Calculated properties

According to DFT-r2SCAN, BaAg2Ga2 (P4/nmm) has a nearest neighbours (Ag–Ga) of 2.66 Å and a nearest neighbours (Ba–Ga) of 3.52 Å. According to DFT-r2SCAN, PtCrO4 (I4_1md) has a magnetisation of 0.38 T and a spin polarisation at Fermi level of 100 %. At the DFT-r2SCAN level, Y2Fe6Ge3 (P-62m) shows a mean Bader charge (Y) of 1.67 e, a mean Bader charge (Fe) of 0.00 e and a mean Bader charge (Ge) of -1.12 e. According to DFT-r2SCAN, NiAuSe2 (P21/m) has a largest spin moment within a sphere of 0.81 μB. At the r2SCAN+rVV10 shifted to the HSE06 gap level, C32H32Br2N4Pd (P-1) shows an onset of direct absorption at 1 per μm of 4.23 eV, a calculated onset above band gap of 0.53 eV, an onset of direct absorption at 10 per μm of 4.28 eV, a direct absorption at 589 nm of 0.00 per μm and an efficiency of an ideal solar cell 0.5 μm thick by direct absorption of 0.0 %. According to DFT-r2SCAN, TlCuScS3 (P2_1/m) has a nearest neighbours (Cu–S) of 2.27 Å, a nearest neighbours (Sc–S) of 2.55 Å and a nearest neighbours (Tl–S) of 3.11 Å. According to DFT-r2SCAN, Sr2RhTiO6 (C2/m) has a field gradient Vzz (Sr) of -0.86 ×10²¹ V/m², a field gradient's asymmetry (Sr) of 0.53, a quadrupole coupling size (Sr) of 6.31 MHz, a highest NQR line (Sr) of 1.03 MHz, a field gradient Vzz (Ti) of 0.14 ×10²¹ V/m² and a field gradient's asymmetry (Ti) of 0.55. At the DFT-r2SCAN level, NbW4Ir5 (P4/mmm) shows an elastic constant (C11) of 684 GPa, an elastic constant (C12) of 108 GPa, an elastic constant (C13) of 221 GPa, an elastic constant (C33) of 594 GPa, an elastic constant (C44) of 215 GPa and an elastic constant (C66) of 95.9 GPa. At the DFT-r2SCAN level, ScMnCu4 (F-43m) shows a plasma frequency of 5.03 eV, a rms Fermi velocity of 5.03 ×10⁵ m/s, a resistivity times mean free path of 10.2 ×10⁻¹⁶ Ω m² and a spin polarisation of current of -23 %. At the DFT-r2SCAN level, Y2MgZn (P4/mmm) shows a colour CIELAB (L*) of 79, a colour CIELAB (a*) of -2, a colour CIELAB (b*) of 6 and a colour CIELAB (C*) of 6. At the r2SCAN+rVV10 level, C4H17N2O12P3Zn2 (Pc) shows an energy above hull of 43 meV/atom, a cohesive energy of 4.35 eV/atom and a density of 2.36 g/cm³. At the r2SCAN+rVV10 level, C6H9ClINO (P2_1/c) shows a nearest neighbours (H–O) of 0.98 Å, a nearest neighbours (H–N) of 1.04 Å, a nearest neighbours (C–H) of 1.08 Å, a nearest neighbours (C–C) of 1.39 Å, a nearest neighbours (C–I) of 2.10 Å and a nearest neighbours (H–Cl) of 2.14 Å. At the r2SCAN+rVV10 level, AgInSe2 (P3m1) shows a mean Bader charge (Ag) of 0.31 e, a mean Bader charge (In) of 1.09 e and a mean Bader charge (Se) of -0.70 e. According to r2SCAN+U shifted to the HSE06 gap, CsMoF6 (Immm) has a refractive index at long wavelengths of 1.39, an electronic permittivity of 1.92, a refractive index at 589 nm of 1.40, a birefringence at long wavelengths of 0.009, a birefringence at 589 nm of 0.009 and an onset of direct absorption at 1 per μm of 5.78 eV. According to DFT-r2SCAN, ZrTaNb (I4mm) has a mean Bader basin volume (Zr) of 17.1 Å³, a mean Bader basin volume (Ta) of 22.0 Å³ and a mean Bader basin volume (Nb) of 20.1 Å³. According to r2SCAN+rVV10, Ni2PtS6 (C2/m) has a gap slope with pressure of -174 meV/GPa, a calculated gap slope with log volume of 5.63 eV, a calculated least direct gap slope with log volume of 2.89 eV and a hydrostatic bulk modulus of 32.4 GPa. According to r2SCAN+rVV10, LaBiS (I4/mmm) has a volume of 27.8 Å³/atom. At the DFT-r2SCAN level, SrCaLaSbO6 (P-1) shows an elastic constant (C44) of 54.8 GPa, an elastic constant (C55) of 51.0 GPa, an elastic constant (C66) of 71.8 GPa, an elastic constant (C14) of -4.7 GPa, an elastic constant (C15) of 1.5 GPa and an elastic constant (C16) of 5.0 GPa. According to DFT-r2SCAN, MgTiNi2Sn2 (R3m) has a resistivity times mean free path along worst axis of 29.2 ×10⁻¹⁶ Ω m². According to r2SCAN+rVV10, CsMgPO4·6H2O (P63mc) has a density of 2.48 g/cm³. In experiments on CsMgPO4(H2O)6 (phase not stated), the density is 2.43 g/cm³ (298.55 K). According to DFT-HSE06, C6H4B2O4 (Pbca) has a calculated band gap of 4.80 eV. At the DFT-HSE06 level, double perovskite La2ZnTiO6 shows a calculated band gap of 4.69 eV. When La2ZnTiO6 (P21/c) is measured, the band gap is 3.9 eV (powder, diffuse reflectance). At the DFT-r2SCAN level, Tl2TiGe3O9 (P63/m) shows a hole mass (in the ab plane) of 0.94 m_e and a hole mass (along c) of 3.1 m_e. At the DFT-r2SCAN level, La3Ni2Ga4 (C2/m) shows a colour CIELAB (L*) of 78, a colour CIELAB (a*) of 0.00, a colour CIELAB (b*) of 2 and a colour CIELAB (C*) of 2.